Simulation summary

Task: estimate the PET-OMat-S (machine-learned potential) result for K2HfHF5 (No. 38).
Answer: average volume per atom 13.9 Å3/atom

Task: estimate the r²SCAN+D3(BJ) result for C6NH6Br3 (No. 11) (ε_biax = -3% in the (001) plane).
Answer: average volume per atom 13.5 Å3/atom
In the lab, unstrained C6NH6Br3 (P21/m) shows a volume of 14.00 Å³/atom (133 K, diffraction).

Task: estimate the MS-PBEl result for CrB-type YGe (No. 63).
Answer: average volume per atom 22.7 Å3/atom

Q: What does MACE-MPA-0 (machine-learned potential) give for TiV2Mn (No. 225)?
A: The average volume per atom is 13.3 Å3/atom.

Task: estimate the MACE-MPA-0 (machine-learned potential) result for PbVO3 (No. 11) (remark: doubtful: it relaxed to a cell whose proportions differ from the given one's by over 8%).
Answer: average volume per atom 16.6 Å3/atom
Measurements on PbVO3 (P4mm) find a volume of 13.53 Å³/atom (300 K, diffraction).

Task: estimate the PBEsol+D3 result for CsBe4As3 (No. 123) (uniaxially strained by +1.5% along [001]).
Answer: average volume per atom 18.1 Å3/atom

Q: What does AM05 give for TaMoC2 (No. 187)?
A: The average volume per atom is 10.7 Å3/atom.

Task: estimate the hybrid DFT (HSE06) result for ordered Hf0.5Ti1.5P (No. 107).
Answer: average volume per atom 15.3 Å3/atom

Task: estimate the DFT (r2SCAN) result for In5NP2As2 (No. 160).
Answer: average volume per atom 24.7 Å3/atom

Q: What does r²SCAN+D3(BJ) give for Re3S3Se2Te (No. 8)?
A: The average volume per atom is 19.9 Å3/atom.

Q: What does DFT (PBEsol) give for UFe2Ge2 (I4/mmm) (+2% uniaxial strain along [001])?
A: The average volume per atom is 15.2 Å3/atom.

Task: estimate the MACE-MPA-0 (machine-learned potential) result for TaRh3 (No. 194).
Answer: average volume per atom 14.8 Å3/atom
In experiments on TaRh3 (Pm-3m), the volume is 14.38 Å³/atom (diffraction).

Q: What does SOGGA give for Hg2Zn2S3Te (R3m) (+1% biaxial strain in the (11-20) plane)?
A: The average volume per atom is 24.1 Å3/atom.

Q: What does optPBE-vdW give for WS2 (R-3m)?
A: The average volume per atom is 18.9 Å3/atom.
Experimentally, WS2 (R3m) has a volume of 17.74 Å³/atom (diffraction).

Task: estimate the DFT (LDA) result for TiRuRhAl (No. 216) (ε_biax = -1.2% in the (110) plane).
Answer: average volume per atom 13.2 Å3/atom

Q: What does hybrid DFT (HSE06) give for TiNiAl6 (No. 5) (uniaxially strained by -2.4% along [100])?
A: The average volume per atom is 14.7 Å3/atom.

Q: What does hybrid DFT (HSE06) give for Ca2TeF2 (No. 164) (ε_biax = -1% in the (11-20) plane)?
A: The average volume per atom is 20.9 Å3/atom.

Task: estimate the DFT (PBEsol) result for HgTa2O6 (No. 136).
Answer: average volume per atom 12.7 Å3/atom

Task: estimate the DFT (PBEsol) result for Sn2Te3 (No. 1) (ε_biax = -0.5% in the (001) plane).
Answer: average volume per atom 30.6 Å3/atom

Q: What does DFT (PBEsol) give for Y4GeBiSe2 (No. 74) (Imma configuration, 62% heteroatomic pairs)?
A: The average volume per atom is 25.5 Å3/atom.

Task: estimate the DFT (PBEsol) result for Fe7Pd2 (P-3m1).
Answer: average volume per atom 12.2 Å3/atom

Task: estimate the DFT (PBEsol) result for CsMnFeO6 (No. 163) (remark: not the ground state).
Answer: average volume per atom 15.0 Å3/atom

Task: estimate the DFT (PBEsol) result for NaGaTe2 (No. 115) (ε_biax = +0.5% in the (001) plane).
Answer: average volume per atom 33.9 Å3/atom

Q: What does DFT (LDA) give for PtAgF6 (R-3) (at 12 GPa)?
A: The average volume per atom is 10.8 Å3/atom.

Task: estimate the hybrid DFT (HSE06) result for Co2Pd3Pt3 (Fmmm) (remark: not the ground state; doubtful).
Answer: average volume per atom 14.6 Å3/atom

Task: estimate the PET-OMat-S (machine-learned potential) result for Li2AgIn (No. 216).
Answer: average volume per atom 17.9 Å3/atom
When Li2AgIn (F-43m) is measured, the volume is 17.74 Å³/atom (diffraction).

Task: estimate the DFT (PBEsol) result for Ag2CdSiS3Te (No. 8) (ε_biax = +1.6% in the (001) plane).
Answer: average volume per atom 23.6 Å3/atom

Task: estimate the DFT (PBEsol) result for Rb2GeSb2 (Ibam).
Answer: average volume per atom 39.2 Å3/atom

Q: What does MACE-MPA-0 (machine-learned potential) give for Mn4GeC2As (No. 187)?
A: The average volume per atom is 11.3 Å3/atom.

Q: What does hybrid DFT (HSE06) give for Pb5ZnSe3Te3 (No. 156)?
A: The average volume per atom is 30.7 Å3/atom.

Q: What does DFT (PBEsol) give for InTe-II?
A: The average volume per atom is 29.2 Å3/atom.
As measured, it has a volume of 29.22 Å³/atom (diffraction).

Task: estimate the PET-OMat-S (machine-learned potential) result for Zr4P3O (No. 65).
Answer: average volume per atom 17.0 Å3/atom